{"formula": "(100)-oriented Co2NiSi6 surface", "sg": "I4/mmm, no. 139", "case": "d_slab = 5.6 Å", "xc": "PBE", "work function φ [eV]": 4.86}
{"formula": "(100)-oriented SnSb surface", "sg": "I-4m2, no. 119", "case": "d_slab = 5.9 Å", "xc": "PBEsol", "work function φ [eV]": 3.90}
{"formula": "S", "sg": "Cmmm", "case": "(001) surface, 10.3 Å film", "xc": "PBE+D3(BJ)", "work function φ [eV]": 5.56, "measured": "S (Fddd): work function 5.4 eV"}
{"formula": "HfSeTe", "sg": "P3m1, no. 156", "case": "two-dimensional structure, 1-layer-thick film", "xc": "LDA", "work function φ [eV]": 5.03}
{"formula": "(010)-oriented TiAlAs surface", "sg": "Fdd2, no. 43", "case": "d_slab = 8.9 Å", "xc": "r2SCAN+rVV10", "work function φ [eV]": 3.87}
{"formula": "(10-10)-oriented CdAl surface", "sg": "R-3m, no. 166", "case": "d_slab = 6.0 Å", "xc": "PBEsol+D3(BJ)", "work function φ [eV]": 4.29}
{"formula": "V2MoReS8", "case": "two-dimensional structure", "xc": "PBE+SOC", "work function φ [eV]": 5.79}
{"formula": "(111)-oriented Pd surface", "case": "d_slab = 11.4 Å", "xc": "optB88-vdW", "work function φ [eV]": 5.54, "measured": "work function 5.55 eV ((111) face)"}
{"formula": "(110)-oriented L10 PdAu surface", "case": "d_slab = 6.0 Å", "xc": "r²SCAN", "work function φ [eV]": 5.34}
{"formula": "(100)-oriented NbNiAl2 surface", "sg": "I-4m2, no. 119", "case": "d_slab = 7.6 Å", "xc": "r²SCAN", "work function φ [eV]": 4.06}
{"formula": "(010)-oriented In3GaTe4 surface", "sg": "P-1, no. 2", "case": "d_slab = 20.9 Å", "xc": "r²SCAN", "work function φ [eV]": 4.22}
{"formula": "(110)-oriented HfZrNbN3 surface", "sg": "I4mm, no. 107", "case": "d_slab = 6.7 Å", "xc": "PBE", "work function φ [eV]": 2.52}
{"formula": "(10-10)-oriented C14 HfCr2 surface", "case": "d_slab = 13.0 Å", "xc": "r²SCAN", "work function φ [eV]": 3.69}
{"formula": "(110)-oriented B2 RuTi surface", "case": "d_slab = 6.5 Å", "xc": "revPBE", "work function φ [eV]": 4.43}
{"formula": "(110)-oriented Ni surface", "case": "d_slab = 8.7 Å", "xc": "PBEsol", "work function φ [eV]": 4.22, "measured": "work function 5.04 eV (fcc, single crystal, (110) face, photoemission)"}
{"formula": "(001)-oriented SrNiO2 surface", "sg": "Cmcm, no. 63", "case": "d_slab = 3.7 Å", "xc": "PBEsol", "work function φ [eV]": 3.35}
{"formula": "(001)-oriented B20 MnGe surface", "case": "d_slab = 4.7 Å", "xc": "PBEsol", "work function φ [eV]": 4.44}
{"formula": "MoCo2B4", "case": "(001) film, about 12 Å thick, with Ru for the outermost Co", "xc": "r²SCAN", "work function φ [eV]": 5.07}
{"formula": "HfTiS2Se2", "sg": "Pm, no. 6", "case": "two-dimensional structure, 2-layer", "xc": "PBE", "remark": "doubtful", "work function φ [eV]": 5.35}
{"formula": "(11-20)-oriented FePtNi surface", "sg": "P3m1, no. 156", "case": "d_slab = 4.0 Å", "xc": "r²SCAN", "work function φ [eV]": 4.52}
{"formula": "Ti2VCN2", "sg": "P3m1", "case": "(11-20) surface, 7.4 Å film", "xc": "PBEsol", "work function φ [eV]": 3.53}
{"formula": "(11-20)-oriented NiPt surface", "sg": "P-6m2, no. 187", "case": "d_slab = 5.4 Å", "xc": "PBEsol", "work function φ [eV]": 5.15}
{"formula": "(110)-oriented Ni2AuSn surface", "sg": "Fm-3m, no. 225", "case": "d_slab = 6.6 Å", "xc": "PBE", "work function φ [eV]": 4.75}
{"formula": "(10-10)-oriented hcp Al surface", "case": "d_slab = 9.8 Å", "xc": "MS2", "work function φ [eV]": 4.09, "measured": "Al (fcc, Fm-3m): work function 4.08 eV"}
{"formula": "B2 CoAl", "sg": "Pm-3m", "case": "(110) surface, 22.2 Å film", "xc": "RPBE", "work function φ [eV]": 4.77}
{"formula": "(10-10)-oriented NiAl surface", "sg": "R-3m, no. 166", "case": "d_slab = 5.5 Å", "xc": "PBE", "work function φ [eV]": 4.35, "measured": "NiAl (CsCl structure (B2), Pm-3m): work function 4.81 eV ((110) face, photoemission low-energy cutoff)"}
{"formula": "(11-20)-oriented Ca2N surface", "sg": "R-3m, no. 166", "case": "d_slab = 5.3 Å", "xc": "PBEsol", "work function φ [eV]": 2.43, "measured": "Ca2N (R-3m): work function 2.6 eV (photoemission)"}
{"formula": "(010)-oriented Mo2CoS4 surface", "sg": "C2/m, no. 12", "case": "d_slab = 8.0 Å", "xc": "r²SCAN", "work function φ [eV]": 4.98}
{"formula": "GeSSe", "sg": "P3m1, no. 156", "case": "two-dimensional structure, 2-layer", "xc": "LDA", "remark": "doubtful", "work function φ [eV]": 5.92}
{"formula": "HfTeS2", "case": "Cl substituting for Te in a sheet, 25% Cl", "xc": "r²SCAN", "remark": "doubtful", "work function φ [eV]": 5.34}
{"formula": "(001)-oriented TiTa2N3 surface", "sg": "I4/mmm, no. 139", "case": "d_slab = 19.5 Å", "xc": "LDA", "work function φ [eV]": 3.32}
{"formula": "L12 Ni3Mn", "sg": "Pm-3m", "case": "(111) surface, 4.0 Å film", "xc": "PW91", "work function φ [eV]": 4.50}